Simulation summary

crystal; space group; system; functional; remark; result; experiment
YMn₃CoB; P6/mmm, no. 191; transition: Curie; r2SCAN linear response, Monte Carlo; -; Curie temperature by linear response 800 K; -
PaNiAsN; P4/nmm, no. 129; -; r2SCAN; the magnetic order is undecided; "largest atomic moment 0.30 μB; magnetisation 0.00 T; size of the spin polarisation at Fermi level 0.0 %; lead of parallel spins over the best other order -0.4 meV per magnetic atom"; -
Ba₂MnNbO₆; Fm3̄m, no. 225; -; r2SCAN; -; volume 13.3 Å³/atom; -
Ba₃BiMnF₅; R3̄m, no. 166; -; r2SCAN+U; -; "density 5.57 g/cm³; energy above competing phases 29 meV/atom"; -
Li₂ZnSi; P6₃/mmc, no. 194; -; r2SCAN; -; volume 15.6 Å³/atom; Li2ZnSi (P-3m1): volume = 16.06 Å³/atom (diffraction)
CuCl4; P21/c; -; r2SCAN+rVV10; the magnetic order is undecided; "largest atomic moment 0.56 μB; magnetisation 0.00 T; lead of parallel spins over the best other order -0.3 meV per magnetic atom"; -
CoFeO₂(OH)₂; P2₁/c, no. 14; -; r2SCAN+U; -; "shear modulus 115 GPa; Young's modulus 286 GPa"; -
Sc2OsIr; Fm-3m; -; r2SCAN; -; formation energy -0.77 eV/atom; -
3R-molybdenum sulfide selenide; -; -; r2SCAN+D4; -; formation energy -0.87 eV/atom; -
kesterite Cu₂ZnSiTe₄; -; -; r2SCAN+rVV10; -; formation energy -0.21 eV/atom; -
Tl₃ReO₅; P6₃mc, no. 186; -; the learned potential PET-MAD, at its own relaxed structure and not DFT's; -; "volume, as a learned potential alone relaxes it 23.17 Å³ per atom; formation energy, as a learned potential alone relaxes it -1.299 eV per atom; energy above rivals, as a learned potential alone relaxes it 32 meV per atom"; -
AgFeS2; Pmc21; -; r2SCAN+rVV10; -; volume 20.4 Å³/atom; AgFeS2 (I-42d): volume = 20.04 Å³/atom (diffraction)
NaLi₂MoF₆; R3, no. 146; -; r2SCAN+U; the magnetic order is undecided; "largest atomic moment 1.74 μB; magnetisation 0.31 T; lead of parallel spins over the best other order 0.0 meV per magnetic atom"; -
SrLaMn2O5; P4/mmm; -; r2SCAN+U; -; volume 13.4 Å³/atom; -
NaB3CN2; Pm; no spin; r2SCAN; -; bulk modulus 111 GPa; -
Cs2FeO4; Pnma; -; r2SCAN+U; -; volume 21.0 Å³/atom; -
Rb₂MnS₂; Ibam, no. 72; -; HSE06; -; calculated least direct gap 3.61 eV; -
Cs₂Rb₇Br₉; Amm2, no. 38; -; r2SCAN+rVV10; -; formation energy -1.93 eV/atom; -
AgBr; F-43m; -; HSEsol; -; formation energy -0.46 eV/atom; AgBr (Fm-3m): formation enthalpy = -100.4 kJ/mol (298.15 K)
Cs₂Cr₂HCl₅; Cc, no. 9; -; r2SCAN+U+rVV10; -; volume 26.0 Å³/atom; -
SnHPO₃ (tin(II) phosphite); Cc, no. 9; -; r2SCAN+rVV10; -; formation energy -1.67 eV/atom; -
Sr₂SnI₆; P3̄m1, no. 164; -; r2SCAN+rVV10; -; volume 43.6 Å³/atom; -
Sr2NiOsO6; I4/m; -; HSE06; -; band gap by HSE06 0.59 eV; -
ZrFeAs; P6̄2m, no. 189; -; r2SCAN; -; magnetic moment 0.00 μB/atom; -